Calculated properties

LDA predicts that the niobium tungsten rhenium sulfide NbW₂ReS₈ (space group Pmm2, no. 25) has a calculated Eg of 0.0 eV. HSE06@PBE gives cubic CsPbBr3 (space group Pm-3m) (-1.2% uniaxial strain along [110]) a calculated Eg of 2.3 eV. MACE-MPA-0 (machine-learned potential) gives ordered Ca₀.₅Sr₀.₅TiO₃ (space group P4mm, no. 99) (+3% biaxial strain parallel to (001)) an atomic volume of 12 Å^3/atom. PBEsol gives intermetallic NiAl₂ (space group I4/mmm, no. 139) a density of states within about 0.2 eV of the Fermi energy of 0.263 states/eV per atom and an average Fermi velocity of 7.943 10⁵ m/s. PBE+D3(BJ) gives WS₂ (tungsten disulfide) (space group R3m, no. 160) an atomic volume of 17 Å^3/atom. As measured, it has a volume of 17.74 Å³/atom (diffraction). PBE predicts that lead-tin yellow type I (Pb₂SnO₄) (space group P4₂/mbc, no. 135) (P = 4 GPa) has a CBM effective mass of 0.30 mₑ. PBE+D3(BJ) gives SbIn (space group C2/m, no. 12) a density of states within about 0.2 eV of the Fermi energy of 0.521 states/eV per atom and an average Fermi velocity of 11.65 10⁵ m/s. PBE predicts that AgGaSi (space group F-43m) has a minimum optical phonon frequency ω_min at the Γ point (imaginary modes negative) of 103.8 cm⁻¹. PBE predicts that ordered Sc₀.₂₅Al₀.₂₅In₀.₅N (space group P2/m, no. 10) has a cell parameter a of 5.525 angstrom, a unit-cell parameter b of 3.202 angstrom, a unit-cell parameter c of 5.532 angstrom, a ρ of 6.434 g/cc, a mean nearest-neighbor separation of 2.205 angstrom and a conventional unit-cell parameter β of 109.4 deg. r²SCAN+rVV10 gives ordered Sc₀.₅Ga₀.₅N (space group R-3m, no. 166) a θD from the mean sound velocity of 688.1 K. PBE gives ZnSiO₃ (zinc metasilicate) (space group Pnma, no. 62) (remark: without LO-TO splitting) a highest-frequency Γ mode without LO–TO splitting of 783 cm⁻¹. LAK gives ordered W₀.₅Mo₀.₅O₃ (space group P4cc, no. 103) (+2% biaxial strain parallel to (110)) (remark: doubtful) a CBM effective mass of 0.30 mₑ. r2SCAN gives ordered Sn₀.₅Ge₀.₅Te (space group R-3m, no. 166) a cell parameter a of 4.360 angstrom, a unit-cell parameter c of 21.45 angstrom, a ρ of 6.300 g/cc and a mean nearest-neighbor separation of 3.053 angstrom. PBEsol gives Ga2B3N4As (space group Imm2) an atomic volume of 9 Å^3/atom. SevenNet-0 (machine-learned potential) predicts that rhombohedral Al4C3 (space group R-3m) has a formation energy from the elements of -0.2 eV atom⁻¹. Experimentally, Al4C3 (R-3m) has a formation enthalpy of -207.28 kJ/mol (298 K). optB88-vdW predicts that PbSn4Se5 (space group I4/mmm) has a calculated Eg of 0.0 eV.